tetragonal γ-lithium aluminium oxide by BEEF-vdW => longitudinal sound speed cl 8.19 km/s, speed of sound (shear) 4.66 km/s, characteristic Debye temperature Θ 696 K; vs measured: LiAlO2 (phase not stated): Debye temperature = 676 K (calorimetric, low-temperature heat capacity)
dinickel orthosilicate spinel by LAK => net magnetic moment μ 0.57 Bohr magnetons per atom
Ba₄B₁₁O₂₀F (Cmc2₁, #36) by r²SCAN+D4 => enthalpy of formation -2.92 eV atom⁻¹
Ru₂TiGe (Fm3̄m, #225) by revTPSS => length of lattice vector a 6.019 Å; vs measured: a = 6.034 Å (polycrystal, 300 K, powder X-ray diffraction)
KTaO3 (Pm-3m) by vdW-DF3-opt2 (remark: without LO-TO splitting) => ω_max(Γ) 530 1/cm; vs measured: highest zone-centre phonon = 838 cm⁻¹ (cubic perovskite, 232 K, infrared reflectance)
zincochromite (zinc chromite) by rev-vdW-DF2 => elastic tensor component C33 256 GPa, elastic tensor component C44 71.2 GPa, elastic tensor component C66 71.2 GPa
Ta₅Ge₃ (I4/mcm, #140) by PBE0 => length of lattice vector a 6.617 Å, c-axis lattice parameter 12.023 Å; vs measured: a = 6.6, c = 12.01 Å (α, tetragonal)
hcp thulium by AM05 => elastic tensor component C33 96.3 GPa, elastic tensor component C44 31.5 GPa, elastic tensor component C66 32.2 GPa; vs measured: C33 = 81.5 GPa (ultrasonic velocities at room temperature), C44 = 28.2 GPa (ultrasonic velocities at room temperature)